Within PET-OMAD-S (machine-learned potential), LiYInP2 [Pmmm] is found to have a lowest optical-branch frequency at the BZ center (negative for an imaginary mode) of -35.39 cm-1.
Rb2AgInCl6 double perovskite [Fm-3m] was studied in DFT (PBEsol), where its lowest optical-branch frequency at the BZ center (negative for an imaginary mode) equals -45.45 cm-1 and its double refraction (n_e − n_o) equals 0.000.
Within DFT (PBE), BeY3PS4 [P-43m] (using the BeSc3PS4 cell parameters) is found to have a lowest optical-branch frequency at the BZ center (negative for an imaginary mode) of 43.19 cm-1 and an average electronic part of the relative permittivity of 8.260.
In experiments on unstrained GeO2 (P42/mnm), the electronic permittivity is 4.4 (along c). In experiments on unstrained GeO2 (tetragonal, rutile, P42/mnm), the refractive index is 2.05. Within r2SCAN meta-GGA, rutile GeO2 (+1% biaxial strain parallel to (001)) is found to have a lowest optical-branch frequency at the BZ center (negative for an imaginary mode) of 169.6 cm-1, an average electronic part of the relative permittivity of 4.044 and a polarization-averaged long-wavelength refractive index of 2.011.